Within GGA-PBE, WV3O8 (Cmmm) is found to have a volume of 10.5 Å³ per atom.
Within GGA-PBEsol, Hf3ZrO8 (P-42m) is found to have a volume of 10.9 Å³ per atom.
Within rigid-ion Morse (force field), cubic perovskite BaZrO3 (started as Amm2) is found to have a volume of 14.8 Å³ per atom. In experiments on it, the volume is 14.73 Å³/atom (diffraction).
Within WC, MgGeAs2 (I-42d) is found to have a volume of 25.3 Å³ per atom.
Within MACE-MPA-0 (machine-learned potential), FeNiO2 (P4/mmm) is found to have a volume of 10.2 Å³ per atom.
MoFeSn (P63/mmc) (-3% biaxial strain in the (0001) plane) was studied in PET-OMat-S (machine-learned potential), where its volume equals 15.2 Å³ per atom.
Ta2NbPS10 (Pmm2) was studied in GGA-PBEsol (remark: doubtful: the cell's symmetry or starting geometry may have kept it from a lower structure), where its volume equals 21.5 Å³ per atom.
LaRu2As2 (I4/mmm) was studied in GGA-PBEsol, where its volume equals 18.3 Å³ per atom.
Within GGA-PBEsol, CdZn3 (Pmm2) (-1.6% uniaxial strain along [010]) (remark: doubtful: it relaxed to a cell whose proportions differ from the given one's by over 8%) is found to have a volume of 15.3 Å³ per atom.
Within MACE-MPA-0 (machine-learned potential), In2SiGeO7 (Cm) (+1.6% uniaxial strain along [001]) is found to have a volume of 13.0 Å³ per atom.
Within LAK, MgZn2S2Se (P3m1) (-1.5% biaxial strain in the (0001) plane) is found to have a volume of 21.8 Å³ per atom.
Within PET-OMat-S (machine-learned potential), CaNdV2O5 (P4/mmm) is found to have a volume of 13.0 Å³ per atom.